First-principles data

Q: What does DFT-r2SCAN give for Cu₂UGe₂ in I4/mmm, tetragonal?
A: The mean atomic volume is 17.1 Å³ per atom.

Task: estimate the DFT-r2SCAN result for Ga3B2NP4 in R3m.
Answer: mean atomic volume 14.9 Å³ per atom

Task: estimate the DFT-PBEsol result for Al₅Ag in P-3m1, trigonal.
Answer: mean atomic volume 16.2 Å³ per atom

Q: What does DFT-r2SCAN give for In3GaSe4Te4 in P1?
A: The mean atomic volume is 30.7 Å³ per atom.

Q: What does DFT-PBEsol give for RuPN in Pmn21?
A: The mean atomic volume is 11.3 Å³ per atom.

Task: estimate the DFT-r2SCAN result for Sc₃Lu₃Se₄S₄ in P-1, triclinic.
Answer: mean atomic volume 22.6 Å³ per atom

Q: What does DFT-PBEsol give for Al₂Ga₂Sb₃P in Pm, monoclinic?
A: The mean atomic volume is 26.5 Å³ per atom.

Q: What does DFT-r2SCAN give for La₂CSe in R-3m, rhombohedral?
A: The mean atomic volume is 24.9 Å³ per atom.

Q: What does PET-OMAD-S (machine-learned potential) give for AlMoNb₂ in Ama2, orthorhombic?
A: The mean atomic volume is 16.2 Å³ per atom.

Task: estimate the PET-OMAD-S (machine-learned potential) result for Sc2Pt4SiGe in Amm2.
Answer: mean atomic volume 16.0 Å³ per atom

Task: estimate the DFT-HSE06 result for Cd₃Mg₂S₄Te in R3m, rhombohedral.
Answer: mean atomic volume 26.4 Å³ per atom

Q: What does DFT (LDA) give for TiNiGe2 in P4/nmm?
A: The mean atomic volume is 13.8 Å³ per atom.

Q: What does SevenNet-l3i5 (machine-learned potential) give for GaScSi₂O₇ in C2, monoclinic?
A: The mean atomic volume is 11.2 Å³ per atom.

Task: estimate the DFT-PBEsol result for Pt4Ag in C2/m.
Answer: mean atomic volume 15.3 Å³ per atom

Q: What does DFT-HSE06 give for Zn₂Cd₃S₃Se₂ in Imm2, orthorhombic?
A: The mean atomic volume is 24.4 Å³ per atom.

Q: What does DFT-HSE06 give for AlInBaTe₄ in P4/nbm, tetragonal?
A: The mean atomic volume is 37.9 Å³ per atom.

Task: estimate the MACE-MPA-0 (machine-learned potential) result for MnAgBr₃ in C2/m, monoclinic.
Answer: mean atomic volume 29.6 Å³ per atom

Q: What does SevenNet-0 (machine-learned potential) give for Cu₂Pt in I4₁/amd, tetragonal?
A: The mean atomic volume is 13.1 Å³ per atom.

Task: estimate the DFT-HSE06 result for YAgSnTe3 in P21/m.
Answer: mean atomic volume 30.4 Å³ per atom

Q: What does AM05 give for AlHgZn₂Sr₂ in P-6m2, hexagonal?
A: The mean atomic volume is 24.9 Å³ per atom.

Task: estimate the HSE06+D3 result for ordered Zr₀.₅Ti₀.₅I₂ in Cm, monoclinic.
Answer: mean atomic volume 31.1 Å³ per atom

Experiment gives HfN (Fm-3m) a volume of 11.53 Å³/atom (diffraction).
Q: What does DFT-r2SCAN give for rocksalt hafnium(III) nitride?
A: The mean atomic volume is 11.6 Å³ per atom.

Task: estimate the DFT-HSE06 result for Zn₂SnCs₂Te₄ in C2/m, monoclinic.
Answer: mean atomic volume 36.6 Å³ per atom

Q: What does SevenNet-l3i5 (machine-learned potential) give for Ni₂TiHfSiGe in Cm, monoclinic?
A: The mean atomic volume is 15.6 Å³ per atom.

Q: What does DFT-r2SCAN give for Zn₆Pd₃La₂ in P-62m, hexagonal?
A: The mean atomic volume is 19.1 Å³ per atom.

Task: estimate the DFT-HSE06 result for Sb₄CuNiC₂S₄ in Cm, monoclinic.
Answer: mean atomic volume 19.5 Å³ per atom

Q: What does DFT-r2SCAN give for Ga₃HgAgBa in P6₃/mmc, hexagonal?
A: The mean atomic volume is 22.6 Å³ per atom.

Q: What does DFT-PBEsol give for Pd₂UGe₂ in I4/mmm, tetragonal (remark: not the ground state)?
A: The mean atomic volume is 17.5 Å³ per atom.

Task: estimate the DFT-PBEsol result for Hg₃ZnBeTe₅ in P1, triclinic.
Answer: mean atomic volume 30.2 Å³ per atom

Q: What does DFT-PBEsol give for ZnHg₂MgTe₄ in R3m, rhombohedral?
A: The mean atomic volume is 32.6 Å³ per atom.

Q: What does PET-MAD-S 1.6 (machine-learned potential) give for VWRh4 in P2/m?
A: The mean atomic volume is 14.0 Å³ per atom.

Task: estimate the rev-vdW-DF2 result for Sn₂Nb₂Te₅SSe₂ in Cm, monoclinic.
Answer: mean atomic volume 28.1 Å³ per atom